Calculated properties

Within MACE-MPA-0 (machine-learned potential), SnGeSi$_{2}$S$_{8}$ in Pmmm is found to have a volume per atom of 20.3 Å³ per atom.
NaNbSeS in P-6m2 (-2.25% strain applied along the [0001] axis) was studied in LDA, where its calculated minimum direct band gap equals 0.825 eV.
Within PBEsol, AuAgCu2 in P4/mmm (remark: doubtful) is found to have an average electron speed at the Fermi level of 8.699 10⁵ m/s.
Within MACE-MPA-0 (machine-learned potential), Li$_{2}$PbSn in P4/mmm is found to have a bulk modulus B of 31 GPa.
W$_{2}$Co$_{2}$CuAl$_{3}$ in Pmmm (+0.75% biaxial strain parallel to (100)) was studied in PBE, where its longest W–neighbour distance in the first coordination sphere equals 2.777 Å and its strain perpendicular to the (100) plane equals -1.103 %.
Within PBE+U, Li$_{4}$BiFe$_{3}$O$_{8}$ in R-3m is found to have a ΔE$_{f}$ of -1.81 eV/atom.
Within AM05, RuWCN in P6$_{3}$mc is found to have a near-Fermi-level density of states (DOS, window half-width ≈ 0.2 eV) of 0.643 states/eV per atom.
Within LDA+U, MnBr2 in C2/m (+0.8% biaxial strain in the (001) plane) is found to have a calculated band gap of 3.19 eV. In experiments on MnBr2 (P-3m1), the band gap is 4.4 eV (film, 1 layer, 1.7 K, scanning tunnelling spectroscopy).
α-HgI$_{2}$ in P4$_{2}$/nmc was studied in PET-OMAD-S+D3(BJ) (machine-learned potential), where its volume per atom equals 36.5 Å³ per atom. When it is measured, the volume is 39.46 Å³/atom (diffraction).
Within LDA, MoV$_{3}$Se$_{8}$ in C2/m is found to have a ΔE$_{f}$ of -0.61 eV/atom.
TiSn$_{3}$S$_{8}$ in R-3m (lattice parameters set to ZrSn$_{3}$S$_{8}$ values) was studied in r²SCAN, where its calculated minimum direct band gap equals 0.797 eV.
BaCaHf$_{2}$O$_{6}$ in Pm was studied in LDA, where its CBM effective mass equals 0.52 m₀.
Within PET-MAD-S 1.6+D3(BJ) (machine-learned potential), BaSrHf2O6 in P4/mmm (-3% biaxial strain in the (001) plane) is found to have a volume per atom of 13.5 Å³ per atom.
PbCaZr$_{2}$O$_{6}$ in Cmmm was studied in r²SCAN+rVV10, where its hole effective mass (harmonic mean over directions) equals 0.523 m₀, its arithmetic mean of the Voigt and Reuss shear moduli equals 90.47 GPa, its Young's modulus (Voigt–Reuss–Hill average) equals 229.7 GPa, its polycrystalline Poisson's ratio ν (Hill average) equals 0.269 and its longitudinal wave velocity of the polycrystalline aggregate equals 6.681 km s⁻¹.
YTaO$_{4}$ in Cmmm was studied in SCAN (remark: doubtful), where its CBM effective mass equals 0.87 m₀.
Within PBE, Cd$_{2}$MgS$_{2}$Se in P3m1 is found to have a volume per atom of 26.3 Å³ per atom.
Within LDA, MoNbCN in Pm is found to have a ΔE$_{f}$ of -0.72 eV/atom.
Within PBEsol, MnIr$_{2}$NiAl$_{4}$ in Cmmm (lattice parameters set to MnCo$_{2}$NiAl$_{4}$ values) is found to have a calculated band gap of 0.00 eV.
Within revPBE, a two-dimensional (2D) nanosheet of BiSb$_{5}$Te$_{9}$ (uniaxially strained in-plane by -2%, normal to a shortest lattice vector) is found to have an EA of 4.19 eV.
Pb$_{4}$MnS$_{2}$Te$_{3}$ in C2/m was studied in PBE, where its magnetic moment equals 0.50 μ_B/atom.
Within PBE, Pt$_{4}$GeSi$_{3}$ in Pmc2$_{1}$ (+1% strain applied along the [010] axis) (remark: doubtful: the average over energy may be far from the value at the Fermi level itself, and can even change the other way) is found to have a near-Fermi-level density of states (DOS, window half-width ≈ 0.4 eV) of 0.269 states/eV per atom.
Within PET-OMat-S (machine-learned potential), In$_{2}$GaAs$_{3}$ in Imm2 (remark: without LO-TO splitting) is found to have a highest phonon wavenumber at q = 0 (without LO–TO splitting) of 233 cm^-1.
Within PBE+U, Rb$_{2}$Sc$_{2}$Cr$_{2}$O$_{7}$ in P-3m1 is found to have a calculated lowest unoccupied minus highest occupied band energy on the Brillouin-zone sampling grid (can exceed the band gap, 0 if smaller than 0.1 eV) of 0.00 eV.
Within SevenNet-0 (machine-learned potential), Zr$_{2}$NSe in R-3m is found to have a bulk modulus B of 155 GPa.